First-principles data

TPSS predicts that Fe₂Sb₂PS (space group Pm, No. 6) has a magnetic moment per atom of 0.18 μ_B/atom.
DFT (LDA) predicts that Co₆NiPd intermetallic (space group Pmm2, No. 25) ((1,1) superlattice) has a magnetic moment per atom of 1.35 μ_B/atom.
RPBE gives double perovskite Ba₂MnWO₆ a magnetic moment per atom of 0.50 μ_B/atom.
DFT-PBEsol predicts that Mn₆AgZnCN (space group P4mm, No. 99) ((1,1) superlattice) has a magnetic moment per atom of 1.10 μ_B/atom.
DFT-PBEsol gives Mg₂ZnCuO₄ (magnesium zinc copper oxide) (space group P6̄m2, No. 187) ((1,1) superlattice) a magnetic moment per atom of 0.12 μ_B/atom.
DFT-PBE gives Pb₂MnSe₂Te (space group P3m1, No. 156) a magnetic moment per atom of 0.83 μ_B/atom.
Experimentally, Fe3Pt (Pm-3m) has a saturation moment per atom of 2.15 μB. rSCAN gives L12 Fe₃Pt a magnetic moment per atom of 2.26 μ_B/atom.
DFT-PBEsol gives tetragonal rutile VO₂ a magnetic moment per atom of 0.33 μ_B/atom.